Calculations on K2PdBr6 (Fm-3m) with PBE yield a volume of 32.4 Å³/atom.
With r²SCAN+U, we obtain for Sr2NiRhO6 (P21/c, No. 14) a volume of 12.0 Å³/atom.
Calculations on WOsGe (F-43m) with PBE yield a volume of 17.5 Å³/atom.
With PBE, we obtain for Mo4PtB4 (P-4m2, No. 115) a volume of 11.0 Å³/atom.
In the lab, Ni8Bi8SI (P4) shows a volume of 22.27 Å³/atom (293 K, diffraction). With PBE, we obtain for Ni8Bi8SI (P4) a volume of 23.4 Å³/atom.
With r2SCAN, we obtain for rhodium vanadate (RhVO4) (Cm, No. 8) a volume of 10.1 Å³/atom.
Calculations on TlCo2SbO6 (Cmcm, No. 63) with r2SCAN yield a volume of 14.7 Å³/atom.
Measurements on FeOCl (Pmmn) find a volume of 16.47 Å³/atom (diffraction). Calculations on iron oxychloride (FeOCl) (I4/m, No. 87) with r²SCAN+rVV10 yield a volume of 15.6 Å³/atom.
With r²SCAN+rVV10, we obtain for Cs2CuFeBr6 (I4/mmm) a volume of 28.8 Å³/atom.
With r²SCAN+rVV10, we obtain for Ba5(S3)(HF2)2F6 (P1) a volume of 18.9 Å³/atom.
Calculations on Li2BeSi5N8 (P1, No. 1) with r2SCAN yield a volume of 9.2 Å³/atom.
With PBE, we obtain for LuBiO4 (P2/c, No. 13) a volume of 13.1 Å³/atom.
Experiment gives Li3Sb (P63/mmc) a volume of 19.88 Å³/atom (diffraction). Calculations on alpha-lithium antimonide with r2SCAN yield a volume of 19.7 Å³/atom.
With r²SCAN+U, we obtain for Mo3O5 (C2/c) a volume of 12.2 Å³/atom.
With r²SCAN+U, we obtain for Cr3WO8 (Cmmm, No. 65) a volume of 10.2 Å³/atom.
With r2SCAN, we obtain for cadmium silicon phosphide (CdSiP2) (Pmc21, No. 26) a volume of 21.3 Å³/atom.
Calculations on Cs2MgSn2Sb4 (Ibam, No. 72) with PBE yield a volume of 42.0 Å³/atom.
Experimentally, CaAgP (P-62m) has a volume of 19.93 Å³/atom (diffraction). Calculations on CaAgP (Pnma) with r2SCAN yield a volume of 20.0 Å³/atom.
Calculations on CrGeWO6 (P42nm, No. 102) with PBE yield a volume of 10.4 Å³/atom.
Calculations on K2AgMnCl6 (P21/c, No. 14) with PBE yield a volume of 26.8 Å³/atom.
Experiment gives Na5Cr3F14 (P21/c) a volume of 12.55 Å³/atom (293 K, diffraction). With r²SCAN+U, we obtain for chiolite-type Na5Cr3F14 a volume of 12.3 Å³/atom.
With HSE06, we obtain for NiMnTeO6 (P42nm, No. 102) a volume of 10.2 Å³/atom.
Calculations on BaCdSi2O6 (C2/c) with r2SCAN yield a volume of 13.4 Å³/atom.
Calculations on AuAlTe2 (Ibam, No. 72) with r²SCAN+rVV10 yield a volume of 29.3 Å³/atom.
Calculations on MnFe5Al4 (P4/m, No. 83) with PBEsol yield a volume of 11.2 Å³/atom.
As measured, Ba2SiO4 (Pnma) has a volume of 15.84 Å³/atom (diffraction). Calculations on orthorhombic Ba2SiO4 (Pnma) with r2SCAN yield a volume of 16.0 Å³/atom.
Calculations on KAuCO3 (Cmmm) with HSE06+D3 yield a volume of 14.7 Å³/atom.
In experiments on GeO2 (P42/mnm), the volume is 9.23 Å³/atom (diffraction). With r2SCAN, we obtain for germania (GeO2) (P-3m1, No. 164) a volume of 11.4 Å³/atom.
With r²SCAN+U, we obtain for Cd3Mn2O5 (R-3m, No. 166) a volume of 12.2 Å³/atom.
Calculations on Sr2NpPd6 (P-3m1, No. 164) with PBE yield a volume of 20.2 Å³/atom.
With r²SCAN+rVV10, we obtain for Sr2UF8 (I4/mmm, No. 139) a volume of 17.0 Å³/atom.
Calculations on BiSnI2 (R-3m, No. 166) with r²SCAN+rVV10 yield a volume of 39.8 Å³/atom.